Simulation summary

Within PBEsol, VMo2N3 (space group R32) is found to have a bulk modulus of 374 GPa.
Within r²SCAN, BaPtZn (space group P63/mmc) (-1% uniaxial strain along [11-20]) is found to have a lowest optical phonon at the zone centre (negative if imaginary) of 47.54 cm⁻¹.
β-WO3 (space group Pbcn, no. 60) (uniaxially strained by +1% along [100]) was studied in DSH, where its calculated band gap equals 3.65 eV. As measured, unstrained WO3 (P21/c) has a band gap of 2.6 eV.
Within TM, tetragonal Ba2PtSe (space group P4/mmm, no. 123) is found to have a calculated smallest direct gap of 1.230 eV.
monoclinic ordered Sn0.5Si0.5Ge2N4 (space group Pm, no. 6) was studied in r²SCAN, where its static dielectric constant equals 10.4.
tetragonal ordered Cs0.5K1.5Te (space group P-4m2, no. 115) was studied in TASK, where its hole mass (harmonic mean over directions) equals 2.578 m_e.
Within PET-OMAD-S (machine-learned potential), triclinic AgGaCl3Br (space group P1, no. 1) (+2% strain along the [100] axis, no transverse cell relaxation) (remark: without LO-TO splitting) is found to have a highest zone-center phonon frequency of 349 cm⁻¹.
ZnCN2 (space group R-3m) (-1.6% biaxial strain in the (11-20) plane) was studied in vdW-DF-cx, where its volume equals 10.5 Å³ per atom. Experiment gives unstrained ZnCN2 (I-42d) a volume of 13.16 Å³/atom (293 K, diffraction).
trigonal MoPd2Au2 (space group P-3m1, no. 164) was studied in LDA (VWN), where its density of states within about 0.2 eV of the Fermi level equals 0.810 states/eV per atom.
Within vdW-DF, monoclinic CaNb2O6 (space group C2/m, no. 12) is found to have a lowest optical phonon at the zone centre (negative if imaginary) of 130.9 cm⁻¹.
tetragonal ordered Sr0.25Ca0.75RuP (space group I4mm, no. 107) was studied in PET-OMat-S (machine-learned potential), where its volume equals 22.1 Å³ per atom.
Within rVV10, Si4GeSn3 (space group Pmm2) is found to have a formation energy of 0.15 eV per atom.
Within PBEsol, orthorhombic TaH (space group Cccm, no. 66) is found to have a bulk modulus of 219 GPa.
Within PET-OMat-S+D3(BJ) (machine-learned potential), hexagonal RbLiTe (space group P-6m2, no. 187) (remark: without LO-TO splitting) is found to have a highest zone-center phonon frequency of 347 cm⁻¹.
Within HISS, Ti3Zn2Ga (space group P4/mmm) (+0.75% biaxial strain in the (001) plane) (remark: without LO-TO splitting) is found to have a highest zone-center phonon frequency of 255 cm⁻¹.
Within PBEsol, Ag2CuAsTe4 (space group I-4) (+1% biaxial strain in the (110) plane) (remark: without LO-TO splitting) is found to have a highest zone-center phonon frequency of 187 cm⁻¹.